DFT results

When tetragonal Zr2CN (space group No. 123) is calculated with r²SCAN, the formation energy is -1.52 eV per atom. When monoclinic Na15TlPt8H16F64 (space group No. 5) is calculated with r²SCAN, the formation energy is -2.09 eV per atom. When MnFe2Co3 (space group P4/mmm) is calculated with OFR2, the formation energy is -0.13 eV per atom. When tetragonal Lu4SiS3 (space group No. 139) is calculated with GGA-PBEsol, the formation energy is -1.72 eV per atom. We ran r2SCAN+rVV10 on orthorhombic Ag2CdSiSeS3 (space group No. 31) and found that its formation energy is -0.52 eV per atom. When rhombohedral AgScO2 (space group No. 166) is calculated with r²SCAN, the formation energy is -2.38 eV per atom. When D022 Pd3In is calculated with r²SCAN, the formation energy is -0.50 eV per atom. When rhombohedral Ag2MoBr6 (space group No. 148) is calculated with r2SCAN+rVV10, the formation energy is -0.56 eV per atom. We ran r2SCAN+rVV10 on Gd2Hg (space group I4/mmm) and found that its formation energy is -0.43 eV per atom. When CsSmCdTe3 (space group Cmcm) is calculated with r2SCAN+rVV10, the formation energy is -1.31 eV per atom. We ran r²SCAN on rhombohedral LaGaTe2 (space group No. 166) and found that its formation energy is -1.15 eV per atom. When La5Pb4 (space group Pnma) is calculated with r2SCAN+rVV10, the formation energy is -0.83 eV per atom. In the lab, it shows a formation enthalpy of -622 kJ/mol (give or take 0.022, at 300 K, by direct isoperibol calorimetry). When Cu2TiSe3 (space group C2/m) is calculated with r2SCANh, the formation energy is -0.81 eV per atom. When Y16Hf4N20Cl (space group P1) (no spin) is calculated with r²SCAN, the formation energy is -1.85 eV per atom. We ran r²SCAN on tetragonal BaCo2B2 (space group No. 139) and found that its formation energy is -0.22 eV per atom. We ran r²SCAN on orthorhombic SmP3O9 (space group No. 20) and found that its formation energy is -2.72 eV per atom. We ran r²SCAN on tetragonal FePd9Ga2 (space group No. 123) and found that its formation energy is -0.35 eV per atom. When cubic CdO (space group No. 225) is calculated with HSE06, the formation energy is -1.03 eV per atom. In experiments on CdO (Fm-3m), the formation enthalpy is -258.2 kJ/mol (fcc, 298 K). When Tl2Cu2SnS4 (space group Ibam) is calculated with r²SCAN, the formation energy is -0.42 eV per atom. We ran r²SCAN on orthorhombic Cr2SiO4 (space group No. 70) and found that its formation energy is -2.34 eV per atom. When orthorhombic K2LiGaAs2 (space group No. 64) is calculated with r2SCAN+rVV10, the formation energy is -0.73 eV per atom. When MnP-type PdSi (space group No. 62) is calculated with r²SCAN, the formation energy is -0.51 eV per atom. Experimentally, it has a formation enthalpy of -57.8 kJ/mol. When monoclinic AuSi29N40 (space group No. 6) is calculated with r²SCAN, the formation energy is -1.13 eV per atom. We ran r²SCAN on rhombohedral Y2Fe17 (space group R-3m) and found that its formation energy is 0.00 eV per atom. When trigonal Pt5Au4 (space group No. 164) is calculated with r2SCAN+rVV10, the formation energy is 0.02 eV per atom. We ran r²SCAN on antiperovskite Ce3AlC and found that its formation energy is -0.33 eV per atom. When orthorhombic LaPd2Ga (space group No. 33) is calculated with r²SCAN, the formation energy is -0.90 eV per atom. We ran r2SCAN+rVV10 on orthorhombic NbRhGe (space group No. 62) and found that its formation energy is -0.69 eV per atom. When hexagonal Lu3Pt5 (space group No. 189) is calculated with r²SCAN, the formation energy is -1.27 eV per atom. When rhombohedral Ti8Al24C (space group No. 160) (no spin) is calculated with r²SCAN, the formation energy is -0.30 eV per atom. When rhombohedral AgHg4Se5 (space group No. 160) is calculated with r²SCAN, the formation energy is -0.18 eV per atom. We ran r2SCAN+rVV10 on NdCuOTe (space group P4/nmm) and found that its formation energy is -2.02 eV per atom.